Simulation summary

| Compound | Symmetry | System | Method | Remark | Result | expt. |
|---|---|---|---|---|---|---|
| In2GeTe6 | C2/c | (010) surface, 13.4 Å film | r²SCAN | - | specific surface energy 0.3 J m-2 | - |
| ordered Mg0.5Zn0.5Sc | P4mm, No. 99 | - | PET-OMAD-S (machine-learned potential) | - | second-order elastic constant C44 52.34 GPa; Voigt-Reuss-Hill Poisson ratio ν_VRH 0.223; speed of sound (longitudinal, polycrystalline) 5.194 km s⁻¹; S-wave velocity of the polycrystalline material 3.102 km s⁻¹; Debye temperature from elastic constants 373.4 K | - |
| MnZnGa2 | P4/mmm, No. 123 | Re substitutional on Mn (Re_Mn), 1 of 8 replaced | HSE06 | - | electronic DOS in a window of about ±0.4 eV centered on the Fermi energy 0.242 states/eV per atom; spin polarisation near the Fermi level -1.45 %; total spin moment ms of the cell 1.742 μB; maximum spin magnetic moment on a single atom 4.184 μB | - |
| ZrNbNi2Ge4 | P4mm, No. 99 | - | r2SCAN+rVV10 | - | electronic DOS in a window of about ±0.4 eV centered on the Fermi energy 0.444 states/eV per atom; spin polarisation near the Fermi level -15.33 %; maximum spin magnetic moment on a single atom 0.497 μB | - |
| Co2AlGe2 | - | (0001) thin film, with a thickness of about 9 Å, orientation given in the ordered crystal's own axes | HSE06 | doubtful | work function φ 4.8 eV | - |
| Ti2MoCu | Fm-3m, No. 225 | - | PBEsol+DMFT | - | theoretical band gap Eg 0.0 eV | - |
| LaPd2Al2 | P4/nmm | neutral Pd-on-Al antisite (4-fold site), 30-atom cell | BEEF-vdW | - | electronic DOS in a window of about ±0.4 eV centered on the Fermi energy 0.704 states/eV per atom | - |
| (100)-oriented ZrNi5B2 surface | Immm, No. 71 | 5.1 Å thin film | HSE03 | - | electronic DOS in a window of about ±0.2 eV centered on the Fermi energy 0.423 states/eV per atom | - |
| Y5Ge3 | P63/mcm, No. 193 | Sc substitutional on Y (Sc_Y) (8-fold site), 1 of 20 replaced | PET-OMAD-S (machine-learned potential) | - | substitution energy E_sub 0.0 eV | - |
| ordered Mo0.5W2.5Nb | Cmcm, No. 63 | - | r²SCAN | - | V/N 16 Å³/atom | - |
| Ba3Si2GeO9 | R-3m | - | rigid-ion Morse (force field) | - | V/N 13 Å³/atom | - |
| Mn2Ag2AsS6 | C2/m, No. 12 | - | GGA-PBEsol | not the ground state | unit cell dimension a 5.946 Å; unit cell dimension b 10.01 Å; lattice constant c 7.150 Å; D_calc 4.697 g/cm3; mean nearest-neighbor separation 2.291 Å; angle between the a and c axes of the conventional cell 100.1 ° | - |
| In3Ga2AlAs6 | Pmm2, No. 25 | Si substitutional on Ga (Si_Ga), 1 of 4 replaced | HSE06 | doubtful: the cell isn't fully relaxed | substitution energy E_sub 1.7 eV | - |
| orthorhombic platinum silicide | - | Zr substitutional on Pt (Zr_Pt), 12.5% Zr doping | r²SCAN | - | electronic DOS in a window of about ±0.4 eV centered on the Fermi energy 0.356 states/eV per atom | - |
| Ba2LaRhO6 | Fm-3m, No. 225 | - | r²SCAN | - | unit cell dimension a 8.556 Å; D_calc 6.495 g/cm3; mean nearest-neighbor separation 2.204 Å; shortest interatomic distance d_min 1.951 Å | - |
| AgAlO2 (silver aluminum oxide) | P63/mmc, No. 194 | - | GGA-PBEsol | - | V/N 11 Å³/atom | volume 11.09 Å³/atom (diffraction) |
| GdTe2 (gadolinium ditelluride) | P4/nmm, No. 129 | (100) slab, 4.4 Å thin film | HSE06 | doubtful: it includes the strain energy of another functional's geometry | specific surface energy 0.4 J m-2 | - |
| SrRh2SiGe | Cmme | Al substituting for Si, 1 in 6 | GGA-PBEsol | - | substitution energy E_sub 0.5 eV | - |
| Mg3AgCu2 | P4/mmm, No. 123 | - | r²SCAN | - | electronic DOS in a window of about ±0.2 eV centered on the Fermi energy 0.308 states/eV per atom | - |
| Pt4S3Se3Te2 | P1, No. 1 | Sb substitutional on Te (Sb_Te) (site 1 of 2), 1 of 4 replaced | HSE06+D3(BJ) | - | electronic DOS in a window of about ±0.4 eV centered on the Fermi energy 0.191 states/eV per atom | - |
| (001)-oriented AuZn5 surface | P21/m, No. 11 | 11.3 Å thin film | r²SCAN | - | mean nearest-neighbor separation 2.636 Å; geometric slab thickness excluding atomic radii 9.834 Å; shortest interatomic distance d_min 2.600 Å | - |
| ZrW2MoSe7S | Pm | - | r2SCAN+D3(BJ) | - | electronic DOS in a window of about ±0.4 eV centered on the Fermi energy 0.253 states/eV per atom; ZrW2MoS8–ZrW2MoSe8 mixing energy (Pmm2 endmembers as reference) 8.145 meV/atom | - |
| TiSn3S8 | P2/m, No. 10 | 2D sheet, 2 ML | N12-SX | - | valence band maximum below the vacuum level 7.0 eV | - |
| Ag6Cu3Al2In | C2/m | - | MACE-MPA-0 (machine-learned potential) | - | S-wave velocity of the polycrystalline material 1.756 km s⁻¹; Debye temperature from elastic constants 232.8 K | - |